| Compound | Symmetry | System | measured | Theory | Remark | Result |
|---|---|---|---|---|---|---|
| Sc2AlN (scandium aluminum nitride) | P63/mmc | - | - | HSE | - | elastic constant C33 242.9 GPa; elastic constant C44 83.27 GPa; Poisson's ratio (Hill average) 0.201; longitudinal speed of sound in a polycrystal 8.268 km/s; transverse speed of sound in a polycrystal 5.057 km/s; elastic Debye temperature 658.9 K |
| ordered NdP0.5Sb0.5 | P4/mmm | - | - | MACE-MPA-0 (machine-learned potential) | not the ground state | shear modulus (Hill average) 43.83 GPa; Young's modulus (Hill average) 106.5 GPa; elastic constant C11 116.3 GPa; elastic constant C12 51.75 GPa; elastic constant C13 17.37 GPa; elastic constant C33 154.3 GPa |
| YInSi2O7 | C2 | - | - | HSE | doubtful: it includes the strain energy of another functional's geometry | energy of mixing from In2Si2O7 and Y2Si2O7 in the C2/m structure 5.824 meV/atom |
| Al2Te4Se | I4/m | - | - | r²SCANh | doubtful: it includes the strain energy of another functional's geometry | energy of mixing from Al2Se5 and Al2Te5 in the I4/m structure 103.7 meV/atom |
| ZrO2 | P42/nmc | - | thermal conductivity = 3 W/(m K) (tetragonal, ceramic, yttria-stabilised (Y-TZP)), thermal conductivity = 2.3 W/(m K) (TZP ceramic) | r²SCAN | - | lowest optical phonon at the zone centre (negative if imaginary) 103.4 cm⁻¹; mean lattice thermal conductivity at 300 K 5.586 W/(m K); lattice thermal conductivity across the c axis at 300 K 6.226 W/(m K); lattice thermal conductivity along the c axis at 300 K 4.306 W/(m K); mean lattice thermal conductivity at 300 K with a single isotope of each element 5.606 W/(m K) |
| ordered BaS0.5Se0.5 | R-3m | [0001] axis strained uniaxially by -2.4% | - | HSE | - | mean transverse strain 0.760 % |
| CdIn4P4Se | R3m | shear strain of +1.2% between the [1-100] and [11-20] directions | - | GGA-PBEsol | - | energy relative to the unstrained cell 0.371 meV/atom; shear stress 0.383 GPa |
| CuAgSn intermetallic | P4/nmm | - | - | BEEF-vdW | without LO-TO splitting | highest zone-center phonon 166 cm⁻¹ |
| HfRhNiCu intermetallic | Pmmm | - | - | HSE | doubtful: it includes the strain energy of another functional's geometry | formation energy -0.61 eV per atom |
| Ni2PtCo | P4/mmm | - | - | GGA-PBEsol | - | density of states within about 0.2 eV of the Fermi level 1.402 states/eV per atom; mean Fermi velocity 2.662 10⁵ m/s; spin polarisation near the Fermi level -70.29 %; shear modulus (Hill average) 114.2 GPa; Young's modulus (Hill average) 295.5 GPa; elastic constant C11 341.6 GPa |
| Sc2TiO (scandium titanium oxide) | Cmmm | - | - | GGA-PBEsol | - | volume 15.8 Å³ per atom |
| CaLa2TiO6 (calcium lanthanum titanium oxide) | R3 | - | - | GGA-PBEsol | without LO-TO splitting | highest zone-center phonon 675 cm⁻¹ |
| B19 MoRh | Pmma | - | - | optPBE-vdW | - | volume 14.9 Å³ per atom |
| Na2LaBiTeS3 | Pm | - | - | r²SCAN | - | volume 27.0 Å³ per atom |
| Y3Rh2In intermetallic | P4/mmm | - | - | GGA-PBEsol | - | resistivity times mean free path, ρλ (along c) 24.91 10⁻¹⁶ Ω m² |
| K5AuP2 | R-3m | - | - | MACE-MPA-0+D3(BJ) (machine-learned potential) | - | elastic constant C44 4.73 GPa; Poisson's ratio (Hill average) 0.328; longitudinal speed of sound in a polycrystal 3.366 km/s; transverse speed of sound in a polycrystal 1.702 km/s; elastic Debye temperature 186.6 K |
| Ag2Zn3 intermetallic | P-3m1 | - | - | r²SCAN+SOC | - | density of states within about 0.2 eV of the Fermi level 0.338 states/eV per atom |
| CaPt3ZnAl intermetallic | P2/m | - | - | optB88-vdW | - | calculated band gap 0.00 eV |
| cubic Mg2Ge | - | - | shear modulus = 46.8 GPa (Voigt average from measured stiffnesses), C11 = 117.9 GPa (sound velocities), C12 = 23 GPa (single crystal, 298 K, adiabatic), C44 = 46.5 GPa (sound velocities) | GGA-PBEsol | - | shear modulus (Hill average) 43.63 GPa; Young's modulus (Hill average) 102.8 GPa; elastic constant C11 113.6 GPa; elastic constant C12 23.19 GPa; elastic constant C44 42.61 GPa; Poisson's ratio (Hill average) 0.179 |
| Ca2SnF8 | C2/m | +2.25% shear strain between [010] and [001] | - | GGA-PBEsol | without LO-TO splitting | highest zone-center phonon 604 cm⁻¹ |
| MgZrIrCo intermetallic | F-43m | +1.5% (110) biaxial strain | - | GGA-PBEsol | - | volume 15.5 Å³ per atom |
| NiIr2 intermetallic | P-3m1 | in the unit cell of RuIr2 | - | PBEsol+SOC | - | density of states within about 0.2 eV of the Fermi level 1.450 states/eV per atom; largest spin moment on one atom 0.351 μB; largest orbital moment on one atom, in size 0.044 μB |
| In6NP4As | R3 | +1% (0001) biaxial strain | - | GFN1-xTB (tight binding) | - | lowest optical phonon at the zone centre (negative if imaginary) 42.76 cm⁻¹ |
| Ti6SiAs | Pm-3 | - | - | LAK | - | volume 16.2 Å³ per atom |